* Mg<sub>2</sub>SrZn<sub>2</sub> (C2/m, #12): BEEF-vdW calculated electronic band gap 0.00 eV
* Ag<sub>2</sub>HgS<sub>3</sub>SiTe (Cm, #8): DFT-HSE06 calculated electronic band gap 1.13 eV
* K<sub>3</sub>Rh<sub>3</sub>Se<sub>5</sub>Te (Cm, #8): DFT-PBEsol calculated electronic band gap 0.67 eV
* CdO<sub>6</sub>PtSn<sub>2</sub> (Cmmm, #65), uniaxially strained by +1.5% along [001], zero transverse strain: BLYP calculated electronic band gap 0.00 eV
* AgCu<sub>3</sub>In<sub>2</sub> (P3m1, #156): DFT-HSE06 calculated electronic band gap 0.00 eV
* AgAlO<sub>2</sub> (Pna2<sub>1</sub>, #33), (001)-plane biaxial strain: -1.2%: HISS+SOC calculated electronic band gap 3.24 eV; vs measured: unstrained AgAlO2 (Pna21): band gap = 2.8 eV (powder)
* Mo<sub>9</sub>TaTi<sub>2</sub> (Immm, #71): r2SCAN+SOC calculated electronic band gap 0.00 eV
* ordered AgAlS<sub>0.5</sub>Se<sub>1.5</sub> (C2, #5): DFT-PBEsol calculated electronic band gap 1.29 eV
* N<sub>2</sub>Y<sub>3</sub> (R-3m, #166): vdW-DF3-opt1 calculated electronic band gap 0.00 eV
* GePSr (P4/nmm, #129): DFT-HSE06 calculated electronic band gap 0.00 eV
* GeS (P2<sub>1</sub>/m, #11): HISS calculated electronic band gap 1.31 eV; vs measured: GeS (B16, Pnma): band gap = 1.77 eV
* CaMg<sub>3</sub>N<sub>6</sub>P<sub>2</sub> (P1, #1): HLE17 calculated electronic band gap 4.19 eV
* AlGa<sub>3</sub>In<sub>2</sub>P<sub>6</sub> (P1, #1): DFT (LDA) calculated electronic band gap 1.27 eV
* ordered CsLiCdSe<sub>1.5</sub>S<sub>0.5</sub> (C2, #5): DFT-HSE06 calculated electronic band gap 2.75 eV
* AlSb<sub>6</sub>Y<sub>5</sub> (R3, #146), at the lattice parameters of In<sub>5</sub>AlSb<sub>6</sub>: DFT-HSE06 calculated electronic band gap 1.56 eV
* Cs4BeSb2 (R-3m): DFT (LDA) calculated electronic band gap 1.12 eV